1. Ga4TeSeS2, freestanding sheet: LAK (remark: doubtful) ionisation energy 6.02 eV
2. cubic perovskite AlYO3 (Pm-3m, cubic), at 5 GPa: PBEsol calculated smallest valence-to-conduction band gap at the same k-point 3.390 eV
3. InScY2N4 (I-4m2, tetragonal): GW (G0W0 from PBEsol) calculated smallest valence-to-conduction band gap at the same k-point 1.667 eV
4. ScB3N4 (Pmm2): rev-vdW-DF2 DOS within ~0.2 eV of E_F 0.176 states/eV per atom
5. Ga3Pt2 (P-3m1, trigonal): WC DOS within ~0.2 eV of E_F 0.230 states/eV per atom
6. ZrCo2K2O6 (C2/m, monoclinic): PBE+U calculated E_g sampled on the k-grid (possibly larger than the full-zone gap, set to 0 when less than 0.1 eV) 1.61 eV
7. ordered In1.5Ga0.5O3 (R3, rhombohedral): PBE0 calculated smallest valence-to-conduction band gap at the same k-point 3.776 eV
8. Sn4S3Se4Te (P3m1, trigonal): optB88-vdW DOS within ~0.4 eV of E_F 0.510 states/eV per atom
9. SnGeSTe (R3m, rhombohedral): PBEsol calculated E_g 0.18 eV
10. ScTaB4 (Pmmm), -1% biaxial strain in the (001) plane: PBE DOS within ~0.2 eV of E_F 0.114 states/eV per atom, energy relative to the unstrained structure 3.836 meV per atom, mean in-plane stress (negative in compression) -6.489 GPa
11. NbRb3O8 (I-42m, tetragonal): r²SCAN formation energy -1.57 eV atom⁻¹
12. Sn4S2SeTe (Pm), -1% biaxial strain in the (100) plane: rev-vdW-DF2 cell parameter a 4.658 Å, unit-cell edge length b 4.119 Å, unit-cell parameter c 11.48 Å, mass per unit volume 5.618 g/cc, average distance from each atom to its closest neighbor 2.704 Å, d_min(S–first shell) 2.619 Å
13. Al3SbAs2 (P3m1, trigonal): PET-OMAD-S (machine-learned potential) C44 29.77 GPa
14. MgO, (001) biaxial strain, ε = -1.6%: HSE06@PBE calculated E_g 6.41 eV; vs lab value: unstrained MgO (Fm-3m): band gap 7.77 eV (reflectance)
15. TaZrHfN3 (P3m1, trigonal): PBE mean atomic volume 11.5 Å3/atom
16. InGaSe2, sheet: PBE (remark: doubtful) ionisation energy 5.82 eV
17. Sr2ZrTiO6 (P4mm): B3LYP calculated smallest valence-to-conduction band gap at the same k-point 4.408 eV
18. Zr3MoC4 (C2/m), +3% uniaxial strain along [001]: PBE mean atomic volume 12.5 Å3/atom
19. Ti2NaCAs (P4mm, tetragonal): PBEsol mass per unit volume 3.588 g/cc, average distance from each atom to its closest neighbor 2.254 Å, cell parameter a 4.034 Å, unit-cell parameter c 5.850 Å, average distance from the As site to its 4 nearest neighbors 2.550 Å
20. TiSnSr2O6 (Pmm2, orthorhombic): PBE formation energy -2.67 eV atom⁻¹
21. AgRb2PO4 (P21/m, monoclinic), at 3 GPa: PBEsol mean atomic volume 15.4 Å3/atom
22. HgGa2S4 (I-4), on the lattice of HgGa2Se4: HSE06@PBE calculated smallest valence-to-conduction band gap at the same k-point 1.999 eV; vs lab value: HgGa2S4 (I-4): band gap 3.0 eV (extrapolated to 0 K, by photoluminescence excitation, on a single crystal)
23. GaN (P63/mmc): B3LYP calculated E_g 2.76 eV; vs lab value: GaN (2H, P63mc): band gap 3.44 eV (direct)
24. YLiPCl (R3m, rhombohedral), (0001) biaxial strain, ε_∥ = +2.25%, ε_⊥ = 0: r2SCAN+rVV10 (remark: doubtful: a control may not isolate what it is meant to, or may not be quite as described) harmonic mean of the directional hole effective masses 1.955 mₑ, energy relative to the unstrained structure 7.459 meV per atom, mean in-plane stress (negative in compression) 2.481 GPa
25. Ge4N4OS (Cm, monoclinic): MACE-MPA-0 (machine-learned potential) arithmetic mean of the Voigt and Reuss shear moduli 45.24 GPa, E_Hill 112.8 GPa, Poisson's ratio (Voigt–Reuss–Hill average) 0.246, longitudinal wave speed c_L in a polycrystal 5.515 km/s, polycrystalline transverse sound velocity 3.198 km/s, Debye temperature from elastic wave velocities 430.2 K
26. rock salt MgS, (111) biaxial strain, ε = +2.25%: PBE+D3(BJ) calculated smallest valence-to-conduction band gap at the same k-point 3.464 eV
27. Sn2GeSi3N8 (C2), +1.6% biaxial strain in the (001) plane: HSE06@PBE calculated E_g 2.86 eV
28. Ca2Na2SbAs (Pmm2, orthorhombic): MACE-MPA-0 (machine-learned potential) (remark: doubtful: it relaxed to a cell whose proportions differ from the given one's by over 8%) lowest Γ-point phonon frequency excluding acoustic modes (imaginary reported as negative) -43.68 cm-1
29. Al6NAs5 (P3m1): GFN1-xTB (tight binding) (remark: without LO-TO splitting) maximum zone-center phonon frequency (no LO-TO splitting) 555 cm-1
30. ε-InSe: PET-OMat-S+D3(BJ) (machine-learned potential) bulk modulus B_0 29 GPa; vs lab value: InSe (γ, R3m): bulk modulus 24 GPa (single crystal, single-crystal XRD)
31. ordered Si0.375Ge0.625 (Cm, monoclinic): GFN1-xTB (tight binding) mean atomic volume 23.4 Å3/atom
32. SnO2 (P3221, trigonal): PBE calculated E_g 1.84 eV; vs lab value: SnO2 (rutile, P42/mnm): band gap 3.8 eV (powder, UV-vis-NIR diffuse reflectance)